At the PBE level, a (010) film of ScIn2AlN4 (roughly 8 angstroms thick, using the ordered phase's crystallographic axes, outermost nitrogen atoms replaced by phosphorus) shows a CBM depth below vacuum of 4.40 eV. At the LDA level, trigonal CuGaS2 (11-20) [P3m1] (5.6 Å slab) (remark: doubtful: it includes the strain energy of another functional's geometry) shows an E_surf of 0.55 J m-2. According to PBEsol, cubic Ga4Sb3P [P-43m] has a theoretical density of 5.343 g/cm^3, a mean distance to the closest neighbouring atom of 2.502 angstrom, a unit-cell parameter a of 5.942 angstrom, a mean Sb–neighbor distance (4 nearest neighbors) of 2.625 angstrom and a mean P–neighbor distance (4 nearest neighbors) of 2.427 angstrom. At the r²SCAN level, the neutral hydrogen interstitial in trigonal Si2CGe [P3m1] (32-atom supercell) shows a maximum host-atom displacement Δr_max of 0.511 angstrom. At the PBEsol level, the neutral oxygen interstitial in trigonal Nb4WCN4 [P3m1] (40-atom supercell) shows a DOS near EF (about ±0.4 eV) of 0.232 states/eV per atom. According to PBE, the (101) surface of L10 AuAg [P4/mmm] (14.4 Å film) has a DOS near EF (about ±0.2 eV) of 0.300 states/eV per atom. According to PBEsol, CuPt-ordered Ga2PAs (11-20) (3.9 Å slab) has an E_surf of 0.61 J m-2. At the PBE level, the (110) surface of V2HfSi [Fm-3m] (8.6 Å film) (remark: doubtful) shows a work function of 2.87 eV. According to GLLB-SC, a sheet of delta-GaSe [P63mc] (3 layers) has a CBM effective mass of 0.15 m_0. According to PBE, rhombohedral Al2O3 (11-20) [R3m] (7.6 Å slab) has a mean distance to the closest neighbouring atom of 1.806 angstrom, a film thickness (nucleus to nucleus) of 7.290 angstrom and a minimum distance between any two atoms of 1.713 angstrom. According to HSE03, a (0001) film of Te (about 12 Å thick) has a computed band gap of 0.40 eV. According to PBE, monoclinic FeTeO4F [C2/c] (remark: not the ground state; doubtful: the gap is so narrow that the bands may be inverted) has a CBM effective mass of 1.09 m_0. According to rev-vdW-DF2, the (001) surface of ZrTi2N3 [Immm] (9.3 Å film) has a N(EF) of 0.351 states/eV per atom. At the PBEsol level, rhombohedral ZnSiO3 [R32] shows a computed largest spacing between adjacent energy levels near the Fermi level of 3.177 eV and a computed gap between the highest occupied and lowest unoccupied levels of 3.177 eV. At the PET-OMat-S (machine-learned potential) level, Be3Ni [I4/mmm] shows an average volume per atom of 8.4 Å³/atom. At the LDA level, a neutral titanium-on-chromium antisite in rhombohedral TiCrC2 [R-3m] (28-atom supercell) shows a DOS near EF (about ±0.4 eV) of 0.507 states/eV per atom. At the PET-MAD-S 1.6 (machine-learned potential) level, hexagonal Na2ThF6 [P-62m] shows an average volume per atom of 12.9 Å³/atom. According to PBE+D3(BJ), orthorhombic Sn7ZnO8 [Pmm2] has a heat of formation of -1.27 eV atom⁻¹. According to PBEsol, a sheet of Bi2InSbTe6 (remark: doubtful) has a CBM depth below vacuum of 4.77 eV. At the PBE level, trigonal HfZrS3Se [P3m1] shows a computed largest spacing between adjacent energy levels near the Fermi level of 0.265 eV and a computed gap between the highest occupied and lowest unoccupied levels of 0.265 eV. According to HSEsol, a sheet of WSeTe (remark: doubtful) has an E_vac − E_VBM of 4.96 eV. At the r²SCAN level, a sheet of W3Te2Se4 shows a mean in-plane stiffness (2D Young's modulus) of 110.8 N/m. At the PBE level, fcc Co shows a DOS near EF (about ±0.4 eV) of 1.138 states/eV per atom, a DOS spin polarization near EF of -69.82 % and a max. atomic spin moment ms of 1.670 μB. As measured, Co (cubic close-packed (fcc), nanocrystalline, Fm-3m) has an ordered moment of 1.8 μB (film, 21.6 nm, for Co, 300 K, SQUID magnetometry). At the PBE+D3(BJ) level, cubic CsKB6H6 [F-43m] (remark: doubtful) shows a hole conductivity effective mass (directional harmonic mean) of 3.663 m_0.